First-principles data

## Mg2GaVO6 (R3, No. 146), using the Mg2InVO6 cell parameters
evGW0@r²SCAN results
calculated energy band gap: 4.48 eV

## Sc4PtNi2Al (R-3m, No. 166)
r²SCAN+rVV10 results
heat of formation: -0.69 eV/atom

## platinum monoxide (P63mc, No. 186)
DFT-r2SCAN results
volumetric mass density: 14.36 g/cm³
mean nearest-neighbour distance: 1.898 Å
unit-cell edge length a: 2.823 Å
c-axis length: 7.073 Å
minimum Pt–neighbor distance d_min: 1.898 Å
experimental value: PtO (tetragonal, P42/mmc): density = 14.1 g/cm³ (298 K)

## BaFeSbO6 (P312), spins ferromagnetic
PBEsol+SOC results
magnetization M: 0.33 μ_B/atom

## Pb2TcO4 (I4/mmm, No. 139)
DFT-r2SCAN results
volumetric mass density: 9.717 g/cm³
mean nearest-neighbour distance: 2.131 Å
unit-cell edge length a: 3.856 Å
Pb-site bond length averaged over the 9 nearest neighbours: 2.737 Å

## Ni3Ga (I4/mmm, No. 139), +1.5% uniaxial strain parallel to [110]
SOGGA11 results
remark: doubtful: the average over energy may be far from the value at the Fermi level itself, and can even change the other way
average DOS within approximately ±0.2 eV of the Fermi level: 1.521 states/eV per atom

## IrFeZn6 (Pmm2, No. 25)
DFT-PBEsol results
remark: not the ground state
average DOS within approximately ±0.2 eV of the Fermi level: 0.580 states/eV per atom
spin polarization near EF: -41.56 %
G_VRH: 53.41 GPa
VRH Young's modulus: 142.0 GPa
largest atomic spin magnetic moment: 1.999 μ_B
VRH Poisson's ratio: 0.329

## NiAs-type NbS (P63/mmc), +1.5% uniaxial strain along [1-100]
DFT-PBEsol results
atomic volume: 15.2 Å3/atom
experimental value: unstrained NbS (P63/mmc): volume = 15.42 Å³/atom (diffraction)

## Mg2CdZnS4 (P3m1, No. 156), +2.4% (0001) biaxial strain, out-of-plane dimension fixed
TASK results
harmonic mean of the directional hole effective masses: 0.800 mₑ

## MnNiGe (P63/mmc)
DFT-PBEsol results
magnetization M: 0.88 μ_B/atom

## Sc2Ir2Zn (Immm, No. 71)
WC results
average DOS within approximately ±0.2 eV of the Fermi level: 0.536 states/eV per atom

## Hf5SnN8 (F-43m)
DFT-HSE06 results
bulk modulus B: 223 GPa